Compound & Symmetry & Case & Method & Remark & Volume [Å³ per atom] & experiment \\
\hline
Cu$_3$Pt$_2$Mo$_3$ & No. 155 & - & DFT (PBEsol) & - & 14.2 & - \\
HfGeW2Si2 & Amm2, No. 38 & - & hybrid DFT (HSE06) & - & 15.4 & - \\
InBr & Cmcm & -3% biaxial strain in the (010) plane & DFT (LDA) & - & 28.2 & unstrained InBr (Cmcm): volume 32.67 Å³/atom (diffraction) \\
ordered ZnS$_{0.5}$Se$_{0.5}$ & No. 8 & Cm order with 61% unlike pairs & DFT (r2SCAN) & - & 21.1 & - \\
Cs2TaOBr5 & I4mm, No. 107 & - & SG4 & - & 34.6 & - \\
PtIr$_2$ & No. 164 & - & DFT (LDA) & - & 14.1 & - \\
Cs2Zn2BiP & P-6m2 & - & DFT (r2SCAN) & - & 34.1 & - \\
Ta$_3$As$_4$ & No. 139 & - & MACE-MPA-0 (machine-learned potential) & - & 17.0 & - \\
SnZrHf$_2$S$_8$ & No. 1 & at 1 GPa & MACE-MPA-0+D3(BJ) (machine-learned potential) & - & 21.4 & - \\
AgKCl$_3$ & No. 167 & - & DFT (LDA) & - & 23.4 & - \\
Cu$_3$Pt & No. 129 & -1.2% biaxial strain in the (001) plane & PET-MAD-S 1.6 (machine-learned potential) & - & 12.5 & - \\
NiPt3Te4 & Fmmm & +1% biaxial strain in the (001) plane & MACE-MPA-0 (machine-learned potential) & - & 26.5 & - \\
GeGaSbSe & No. 156 & - & BEEF-vdW & - & 29.9 & - \\
SnRhU & No. 189 & - & DFT (PBEsol) & - & 20.2 & - \\
Ag$_2$Nb$_3$ & No. 194 & - & MS0 & - & 20.0 & - \\
LaRu2Si & Cmcm & at 8 GPa & optPBE-vdW & - & 18.4 & - \\
InSbSSe$_2$ & No. 156 & -1% uniaxial strain along [11-20] & r2SCAN+D3(BJ) & - & 25.3 & - \\
KRhSe2 & R-3m & -2% uniaxial strain along [0001] & DFT (PBEsol) & - & 22.0 & - \\
Ga$_2$In$_3$BN$_6$ & No. 156 & - & SG4 & - & 12.5 & - \\
simple cubic barium bismuth oxide & - & - & mBEEF & - & 16.8 & BaBiO3 (C2/m): volume 16.35 Å³/atom (diffraction) \\
AlCoCuMn & No. 216 & - & DFT (PBEsol) & - & 11.8 & - \\
CrPbF$_4$ & No. 12 & - & DFT (r2SCAN) & - & 15.6 & - \\
TlLi$_3$ & No. 225 & - & hybrid DFT (HSE06) & - & 18.3 & volume 18.55 Å³/atom (diffraction) \\
fergusonite lutetium orthotantalate & No. 15 & +0.5% biaxial strain in the (001) plane & DFT (r2SCAN) & - & 12.0 & unstrained LuTaO4 (P2/c): volume 11.92 Å³/atom (diffraction) \\
Ag$_4$Pd$_2$Ti & No. 12 & +0.5% uniaxial strain along [010] & DFT (r2SCAN) & - & 16.3 & - \\
In$_4$Cu$_2$Ag & No. 166 & - & r2SCAN+SOC & - & 20.7 & - \\
LiSnCl3 & Pm & - & DFT (r2SCAN) & - & 28.0 & - \\
ordered Sr$_{0.5}$Ca$_{0.5}$ZrO$_3$ & No. 123 & - & MACE-MPA-0 (machine-learned potential) & - & 14.6 & - \\
HfTi3CN2 & P1 & -2.4% uniaxial strain along [100] & GFN1-xTB (tight binding) & - & 11.0 & - \\
MgSbAlTe$_4$ & No. 82 & - & PET-OMAD-S (machine-learned potential) & - & 32.9 & - \\
XeC$_2$O$_4$F$_2$ & No. 12 & - & r2SCAN+D3(BJ) & - & 17.2 & - \\
GaSeS & No. 2 & - & HSE06+D3 & doubtful & 23.3 & - \\